Computed values

crystal  space group  case  method  remark  result  measured
orthorhombic Zr4CN3  Pmmm  point defect v_N^0 (site 1 of 2), 32-atom host supercell  LDA  -  density of states within about 0.4 eV of the Fermi level 0.321 states/eV per atom  -
orthorhombic intermetallic MoAl2  Cmmm  point defect Cd_Al (site 2 of 3), sublattice concentration 1/36  PBE  -  density of states within about 0.4 eV of the Fermi level 0.680 states/eV per atom  -
cubic ordered Mg0.25Zn0.75O  Pm-3m  -  PBE  -  bulk modulus 162 GPa  -
hexagonal LaCl3  -  point defect Li_i^0, La-rich limit, 24-atom supercell  PBE  -  formation energy -0.08 eV  -
HfO2  C2/m  (100) surface, 12.6 Å film  PBE  -  calculated smallest direct gap 3.660 eV  bulk HfO2 (phase not stated): smallest direct gap = 5.9 eV
monoclinic ordered Ga0.8Al0.2As  Cm  -  HSE06  -  calculated widest gap near the Fermi level 1.374 eV; calculated gap between filled and empty levels 1.374 eV  Ga0.8Al0.2As (alloy, F-43m): band gap = 1.7 eV (film, host layers of quantum well solar cell)
Ti8Mn4Be3Os  Pm-3m  -  PBE  -  lattice constant a 5.979 Å  -
W3S4Se2  Cm  sheet, 2 layers  optB88-vdW  -  cleavage energy 0.48 J/m2  -
tetragonal SrAgSeF  P4/nmm  point defect As_Se, As doping level: 12.5%  PBE  -  lattice constant a 4.202 Å; lattice constant c 9.384 Å; mean distance from the doped site to its 4 nearest neighbours 2.667 Å; change in volume per atom 0.202 %  -
Ba4ZrTiSn2O12  I4/mmm  -  rigid-ion Morse (force field)  -  bulk modulus 161 GPa  -
orthorhombic GeSe  -  isolated sheet, 4L  LDA  -  cleavage energy 0.46 J/m2  -
orthorhombic ordered W0.5Mo0.5O3  Pmn2_1  isolated sheet, 2L  r2SCAN  -  electron affinity 7.63 eV  -
aluminum nitride AlN  -  isolated sheet  PBEsol  -  mean in-plane Young's modulus of the sheet 112.8 N/m  -
β-InSe  -  point defect v_Se^0, 32-atom host supercell  HSE06@PBE  doubtful  calculated widest gap near the Fermi level 0.769 eV  InSe (P63/mmc): band gap = 1.34 eV (as the energy of the lowest free exciton, at 17 K, by optical absorption, on a single crystal)
(101)-oriented tetragonal barium chromium arsenide BaCr2As2 surface  I4/mmm  film 3.8 angstroms in thickness  PBEsol  not the ground state  mean distance to the nearest neighbour 2.570 Å; distance between the film's outermost nuclei 2.488 Å; shortest distance between two atoms 2.411 Å  -
hexagonal aluminum vanadium carbide AlVC2  P6_3mc  -  MACE-MPA-0 (machine-learned potential)  -  volume 11.8 Å³/atom  -